Computed values

| formula | symmetry | case | theory | remark | result | observed |
|---|---|---|---|---|---|---|
| α-Sn | Fd$\bar{3}$m, No. 227 | uniaxial strain ε = -2.4% along [110] | PET-OMAD-S (machine-learned potential) | - | volume 34.4 Å3/atom | unstrained Sn (Fd-3m): volume = 34.19 Å³/atom (diffraction) |
| bcc Mo | - | uniaxial strain ε = +1% along [111] | revPBE | - | (ρλ)_ab 6.244 10⁻¹⁶ Ω m²; ρ$_{0λ}$ along c 6.187 10⁻¹⁶ Ω m²; elastic strain energy 1.437 meV/atom; uniaxial stress (tension positive) 2.664 GPa | - |
| W | P6/mmm, No. 191 | - | AM05 | doubtful: the cell is unstable against strain in DFT | C11 364.6 GPa; C12 357.9 GPa; C13 133.9 GPa; C33 708.4 GPa; C44 -88.36 GPa | - |
| B2 ZrRu | - | under biaxial strain of +3% in the (001) plane, other dimensions fixed | PET-MAD-S 1.6 (machine-learned potential) | without LO-TO splitting | top zone-centre optical mode 149 cm-1 | - |